compound & symmetry & case & functional & remark & result & experiment \\
\hline
MgV4GaC2 & P-6m2 & (11-20) surface, 7.3 Å film & hybrid DFT (HSE06) & doubtful: it includes the strain energy of another functional's geometry & surface energy 2.61 J/m² & - \\
ScAg5 & Amm2 & - & BLYP & - & density of states within about 0.4 eV of the Fermi level 0.542 states/eV per atom & - \\
Al4ZrTiO10 & Amm2 & neutral O vacancy defect (v_O) (next to 2 Al and 2 Zr), 48-atom cell, from the pure elements & r²SCAN+D3(BJ)-ATM & - & formation energy 6.45 eV & - \\
HgZnTe2 & I-42d & Bi on the Te site (Bi_Te), 1 in 16 & hybrid DFT (HSE06) & - & substitution energy 1.85 eV & - \\
Pb3CdSnS5 & R3m & (11-20) facet, 8.2 Å film & vdW-DF2 & - & electron affinity 3.61 eV & - \\
HfZrAs2S2 & C2 & neutral Hf vacancy defect (v_Hf), 30-atom cell & DFT (r2SCAN) & - & mean outward shift of the defect site's first shell of neighbours 0.016 Å; largest shift of a host atom 0.188 Å & - \\
BaCa3Pd & I4mm & - & PET-OMat-S (machine-learned potential) & - & bulk modulus 17 GPa & - \\
CaAs & P-62m & - & DFT (r2SCAN) & doubtful: the gap is so narrow that the bands may be crossed or inverted & calculated smallest direct gap 1.208 eV & - \\
Ti4Ta2MoWAl16 & Pm & - & PET-OMAD-S (machine-learned potential) & - & shear modulus (Hill average) 70.24 GPa; Young's modulus (Hill average) 176.0 GPa; highest zone-centre vibration of the computed cell 398.1 cm⁻¹; Poisson's ratio (Hill average) 0.253; longitudinal speed of sound in a polycrystal 6.112 km/s; transverse speed of sound in a polycrystal 3.517 km/s & - \\
Fe4GaAl3 & Pmmm & Zn substituting for Fe (next to 6 Al and 2 Ga), 6.25% Zn & BEEF-vdW & - & density of states within about 0.4 eV of the Fermi level 1.015 states/eV per atom; spin polarisation near the Fermi level -48.64 %; net spin moment of the cell 8.199 μB; largest spin moment on one atom 1.213 μB & - \\
TiAuAl & P-6m2 & - & r²SCAN+SOC & doubtful: it includes the strain energy of another functional's geometry & formation energy -0.54 eV per atom & - \\
NbOBr2 & P-1 & sheet, 2 layers & rev-vdW-DF2 & - & electron affinity 5.12 eV & - \\
chalcopyrite ZnGeP2 & - & Be on the Ge site (Be_Ge), 1 in 10 & rVV10 & doubtful: it includes the strain energy of another functional's geometry & substitution energy 0.83 eV & - \\
LuCo3B2 & P6/mmm & neutral H interstitial, 36-atom cell, from the pure elements & hybrid DFT (HSE06) & doubtful: it includes the strain energy of another functional's geometry & formation energy -0.09 eV & - \\
BaCuTeO6 & P312 & (11-20) facet, 7.7 Å film & SevenNet-0 (machine-learned potential) & - & surface energy 0.69 J/m² & - \\
NpO & Fm-3m & - & MS-PBEl & doubtful & density of states within about 0.4 eV of the Fermi level 1.881 states/eV per atom; spin polarisation near the Fermi level 73.69 % & - \\
RbAuCl4 & C2/c & neutral interstitial Au (Au_i), 36-atom cell & DFT (r2SCAN) & doubtful & net spin moment of the cell 1 μB; largest spin moment on one atom 0.209 μB & - \\
Zr3S & Cmcm & - & DFT-PBEsol & - & volume 18.8 Å³ per atom & - \\
CoPdP & P4/nmm & (100) facet, 5.3 Å film & DFT (r2SCAN) & - & mean distance to the nearest neighbour 2.234 Å; distance between the film's outermost nuclei 3.674 Å; shortest distance between two atoms 2.146 Å & - \\
Cu2Ga2S3Te & C2 & Pb on the Ga site (Pb_Ga), 1 in 8 & TASK & doubtful: the moment doesn't fit the electron count, so bands are partly filled on this k-mesh & net spin moment of the cell 0.824 μB; largest spin moment on one atom 0.072 μB & - \\
KBiSe2 & R3m & (11-20) facet, 6.3 Å film & PBEsol+D3(BJ) & - & calculated smallest direct gap 1.137 eV & bulk KBiSe2 (alloy, Fm-3m): band gap 0.84 eV (diffuse reflectance) \\
Ca2Mg3Zn & R-3m & - & r²SCAN+D3(BJ) & - & density of states within about 0.4 eV of the Fermi level 0.599 states/eV per atom & - \\
MgTiAu4 & Cmmm & (010) facet, 4.3 Å film & DFT (r2SCAN) & - & work function 4.77 eV & - \\
ZrNi2Si2 & P4/nmm & Hf on the Zr site (Hf_Zr), 1 in 8 & DFT-PBEsol & - & substitution energy 0.33 eV & - \\